Computed values

Pt at the Ir position in NaPbIrH₆ (No. 216) (substitution level 1/4) was studied in DFT (PBEsol), where its substitution energy E_sub equals 1.1 eV.
Within r2SCAN meta-GGA, BaZn (112̄0) (No. 194) (11.5 Å thick layer) is found to have an average nearest-neighbor distance ⟨d_NN⟩ of 2.997 Å, a slab thickness d between the centres of the outermost atoms of 9.407 Å and a shortest interatomic distance of 2.581 Å.
Within HSE06 hybrid DFT, Mg at the Zn position in HfCuZn (No. 157) (substitution level 1/9) (remark: doubtful: it includes the strain energy of another functional's geometry) is found to have a substitution energy E_sub of 0.7 eV.
VWMoGe₆ (100) (No. 42) (7.0 Å thick layer) was studied in PET-OMat-S (machine-learned potential), where its surface energy γ equals 1.4 J m⁻².
Within HSE06 hybrid DFT, SrZnF₅ (No. 15) (remark: doubtful: the average over energy may be far from the value at the Fermi level itself, and can even change the other way) is found to have an electronic density of states near the Fermi level (within about 0.4 eV) of 0.364 states/eV per atom.
Ba₂CuZn (No. 194) was studied in DFT (PBEsol), where its electronic density of states near the Fermi level (within about 0.2 eV) equals 0.831 states/eV per atom.
Y4CuZn2Ga (R-3m) was studied in DFT (PBEsol), where its ΔH_f equals -0.4 eV atom⁻¹.
Within vdW-DF2, Ca₅N₂SeS (No. 8) (remark: doubtful: it includes the strain energy of another functional's geometry) is found to have a mixing energy relative to Ca₅N₂Se₂ and Ca₅N₂S₂ in the C2/m structure of 1.899 meV per atom.
Nb at the vanadium position in kagome-staircase Ni₃V₂O₈ (substitution level 1/4) was studied in r2SCAN+rVV10, where its total magnetic moment per cell equals 12 μB and its largest single-site spin moment (m_max) equals 1.646 μB.
A neutral Te-on-Se antisite (site 3 of 8) in Hf₄ZrSe₈Te₂ (No. 156) (supercell of 45 atoms) was studied in r2SCAN+D3(BJ), where its electronic density of states near the Fermi level (within about 0.4 eV) equals 0.168 states/eV per atom.
Within B3PW91, Ge substituting for Sn in Sr2SnO4 (Pbam) (1 in 4) is found to have a theoretical maximum gap around the Fermi energy of 4.197 eV and a theoretical HOMO-LUMO gap of 4.197 eV. Experimentally, undoped Sr2SnO4 (Cmce) has an optical gap of 4.6 eV (roughly, at an unstated temperature, by optical absorption).
Within GAM, Ag2PbMnCl6 (R-3) is found to have a largest single-site spin moment (m_max) of 4.550 μB.
In4GaP4Sb (Imm2) was studied in SevenNet-0 (machine-learned potential), where its ΔH_f equals -0.2 eV atom⁻¹.
Within r2SCAN meta-GGA, a neutral O-site vacancy (site 1 of 3) in double perovskite Ca₂CoTeO₆ (40-atom simulation cell, with respect to the elemental phases) is found to have a formation enthalpy of 3.4 eV.
Sr₈N₄O (No. 216) was studied in DFT (PBEsol), where its electron effective mass m* equals 0.71 mₑ.
Within r2SCAN meta-GGA, Ga at the Si position (next to 10 Ni) in CoNi₇Si₂Ge₂ (No. 6) (substitution level 1/4) is found to have a lattice parameter a of 5.034 Å, a lattice constant b of 3.719 Å, a lattice parameter c of 7.146 Å, an avg. dopant–NN distance (10 neighbors) of 2.463 Å and a change in average atomic volume of 0.634 %.
The (100) surface of LuFe4Ge2 (P42/mnm) (3.5 Å film) was studied in DFT (PBEsol), where its surface energy γ equals 2.1 J m⁻².
Zr2SiGeO8 (I-4m2) was studied in HSE06 hybrid DFT, where its crystallographic density D_x equals 5.034 g cm⁻³, its average nearest-neighbor distance ⟨d_NN⟩ equals 1.755 Å, its lattice parameter a equals 6.662 Å, its lattice parameter c equals 6.111 Å and its average distance d_avg from Si to the 4 nearest atoms equals 1.630 Å.
The (001) surface of SnS (P4/nmm) (23.0 Å film) was studied in HISS+SOC, where its theoretical minimum vertical band gap equals 1.187 eV. As measured, bulk SnS (orthorhombic layered, Pnma) has a smallest direct gap of 1.33 eV (single crystal, 300 K, spectroscopic ellipsometry).
Within PET-OMat-S (machine-learned potential), Ta at the Zr position in ZrNb₂CN₂ (No. 164) (substitution level 1/4) is found to have a substitution energy E_sub of 1.8 eV.
A neutral Cd interstitial in Cd₈S₇Se (No. 25) (32-atom simulation cell, with respect to the elemental phases) was studied in r2SCAN meta-GGA, where its formation enthalpy equals 2.8 eV.
Fr₄K₂I₃Cl₃ (No. 164) was studied in PET-MAD-S 1.6 (machine-learned potential), where its ΔH_f equals -2.0 eV atom⁻¹.
Within r2SCAN meta-GGA, Au substituting for Ni in Ru3Ni (P-6m2) (1 in 9) is found to have a substitution energy E_sub of 0.5 eV.
Within GAM, a neutral I-site vacancy in Rb₂TeBr₄I₂ (No. 87) (supercell of 36 atoms) is found to have a total magnetic moment per cell of 0.998 μB and a largest single-site spin moment (m_max) of 0.276 μB.
Ba2PtAuAl4 (Amm2) was studied in DFT (PBEsol), where its bulk elastic modulus equals 57 GPa.
Within r2SCAN+SOC, the (110) surface of W4Mo5 (I4/mmm) (13.3 Å film) is found to have a surface energy γ of 3.2 J m⁻².
Within r2SCAN meta-GGA, ZnSeF (100) (No. 5) (6.8 Å thick layer) is found to have a theoretical minimum vertical band gap of 2.072 eV.
A neutral Ni-on-Ti antisite in Ti₂Ni₃Cu (No. 164) (supercell of 36 atoms) was studied in r2SCAN meta-GGA (remark: doubtful: a reported test of magnetic order or of stability may not show what is said of it), where its electronic density of states near the Fermi level (within about 0.4 eV) equals 0.757 states/eV per atom.
In₆TeSeF₁₄ (No. 8) was studied in rev-vdW-DF2 (remark: doubtful), where its m_h* (harmonic average over directions) equals 2.998 mₑ.
A neutral N interstitial defect in Ca₂Pt₃Zn (No. 166) (24-atom simulation cell, with respect to the elemental phases) was studied in r2SCAN meta-GGA, where its formation enthalpy equals 1.8 eV.
CaNi₂SiAs (100) (No. 107) (6.0 Å thick layer) was studied in PBEsol+DMFT, where its maximum PM-phase persistent d-shell moment equals 0.109 μB, its largest unscreened (instantaneous) d-shell local moment equals 0.973 μB and its mass enhancement factor equals 1.205.
LuCu₂Si₂ (100) (No. 139) (5.8 Å thick layer) was studied in r2SCAN meta-GGA (remark: doubtful), where its electronic density of states near the Fermi level (within about 0.2 eV) equals 0.431 states/eV per atom.